Calculated properties

Zr3Ge3N8 in R3, neutral Ge vacancy, 28-atom cell, from the pure elements by revTPSS (remark: doubtful: it includes the strain energy of another functional's geometry) → defect formation energy 5.96 eV
wurtzite CdTe in P6<sub>3</sub>mc, No. 186, (10-10)-oriented surface, 8.1 Å slab by HSE06@PBE → computed direct band gap 2.002 eV; vs observed: CdTe (P63mc): band gap = 1.47 eV (film, UV-Vis absorption)